When a free-standing 2D crystal of V$_{2}$MnBr$_{6}$ (#12) (2 layers) is calculated with SOGGA (remark: not the ground state; doubtful: the gap is so narrow that the bands may be inverted), the electron effective mass is 1.36 electron masses.
When Rb2PdH2 (I4/mmm) is calculated with DFT-PBEsol, the shear modulus (Hill average) is 8.35 GPa, the Young's modulus (Hill average) is 21.44 GPa, the elastic constant C11 is 29.70 GPa, the elastic constant C12 is 13.82 GPa, the elastic constant C13 is 6.96 GPa and the elastic constant C33 is 33.48 GPa.
We ran DFT-PBEsol on NdAlGe$_{2}$ (#164) and found that its magnetic moment is 0.88 μB per atom.
When Bi$_{2}$Si$_{2}$O$_{7}$ (#12) is calculated with DFT-PBEsol, the formation energy is -2.14 eV per atom.
We ran mTASK on Al$_{6}$NP$_{3}$As$_{2}$ (#6) and found that its hole mass (harmonic mean over directions) is 0.372 m_e.
We ran hybrid DFT (HSE06) on the (10-11) surface plane of Ta$_{6}$V$_{7}$ (#166) (4.3 Å film) and found that its work function is 4.12 eV.
When neutral V$_{\mathrm{S}}$ (site 2 of 5) in Mg$_{2}$Pb$_{4}$S$_{5}$Se (#25) (24-atom cell) is calculated with DFT (r2SCAN) (remark: doubtful), the calculated widest gap near the Fermi level is 0.444 eV.
When neutral V$_{\mathrm{Cu}}$ (site 2 of 2) in YCu$_{6}$Ga$_{6}$ (#12) (26-atom cell) is calculated with SOGGA11, the density of states within about 0.4 eV of the Fermi level is 0.285 states/eV per atom.
We ran DFT (LDA) on a neutral Ca-on-Mg antisite (site 3 of 3) in CaMg5Sc4 (P4/mmm) (40-atom cell, from the pure elements) (remark: doubtful: it includes the strain energy of another functional's geometry) and found that its formation energy is 0.63 eV.
We ran mBEEF on a neutral Mg vacancy in RbNaMg2Bi2 (P4mm) (24-atom cell) (remark: doubtful) and found that its net spin moment of the cell is 0.403 μB and its largest spin moment on one atom is 0.042 μB.
We ran DFT-PBEsol on the (1 1 0) surface plane of Mn$_{8}$Co (#139) (10.4 Å film) (remark: doubtful) and found that its surface energy is 3.29 J/m².
We ran DFT (LDA) on neutral V$_{\mathrm{C}}$ (site 3 of 3) in Ta$_{2}$W$_{3}$C$_{5}$ (#38) (30-atom cell, from the pure elements) (remark: doubtful: it includes the strain energy of another functional's geometry) and found that its formation energy is 1.66 eV.
We ran GFN1-xTB (tight binding) on As$_{\mathrm{Si}}$ (site 2 of 6) in Ge$_{4}$Si$_{3}$ (#44) (8.33% As) and found that its calculated widest gap near the Fermi level is 0.243 eV and its calculated gap between filled and empty levels is 0.000 eV.
Experimentally, CuWO4 (P-1) has a = 4.709, b = 5.845, c = 4.884 Å (triclinic cuproscheelite, powder x-ray diffraction, on the paper's own axes). We ran DFT-PBEsol on triclinic CuWO$_{4}$ (remark: not the ground state) and found that its lattice constant a is 4.693 Å, its lattice constant b is 4.866 Å and its lattice constant c is 5.875 Å.
When Mg$_{5}$ZrTa$_{3}$ (#44) is calculated with DFT (r2SCAN), the density is 6.792 g/cm³, the mean distance to the nearest neighbour is 2.861 Å, the lattice constant a is 3.567 Å, the lattice constant b is 10.17 Å, the lattice constant c is 10.18 Å and the mean distance from Zr to its 12 nearest neighbours is 3.104 Å.
We ran hybrid DFT (HSE06) on Ga substituting for Zn (next to 4 Te) in Zn5STe4 (Cm) (1 in 25) (remark: doubtful: it includes the strain energy of another functional's geometry) and found that its substitution energy is 1.66 eV.
When Pb$_{\mathrm{Mg}}$ in MgPtPdAu (#47) (1 in 8) is calculated with DFT (r2SCAN), the substitution energy is 1.34 eV.
We ran hybrid DFT (HSE06) on a (010) slab of WIrRh (about 9 Å thick (on the ordered crystal's own axes), with Ni for the outermost Ir) and found that its work function is 4.69 eV.
When Pb2CdSn2S5 (R-3m) is calculated with hybrid DFT (HSE06), the calculated band gap is 0.63 eV.
We ran DFT-PBEsol on neutral V$_{\mathrm{Ag}}$ (next to 6 Ag and 6 Cu) in Ag$_{5}$Cu$_{4}$ (#157) (27-atom cell, Ag-rich) (remark: doubtful) and found that its formation energy is 0.98 eV.
We ran hybrid DFT (HSE06) on the (11-20) surface plane of Mn$_{6}$CN$_{2}$ (#162) (4.7 Å film) and found that its density of states within about 0.2 eV of the Fermi level is 0.244 states/eV per atom, its spin polarisation near the Fermi level is -8.08 % and its largest spin moment on one atom is 3.579 μB.
When Ga2Al3Sb5 (Cm) is calculated with hybrid DFT (HSE06), the volume is 29.2 Å³ per atom.
When a neutral Li vacancy in LiVF6 (C2/m) (32-atom cell, from the pure elements) is calculated with DFT-PBEsol, the formation energy is 7.49 eV.
We ran DFT (r2SCAN) on neutral F$_{\mathrm{i}}$ in double perovskite Bi$_{2}$MnNiO$_{6}$ (#14) (40-atom cell, from the pure elements) and found that its formation energy is 0.59 eV.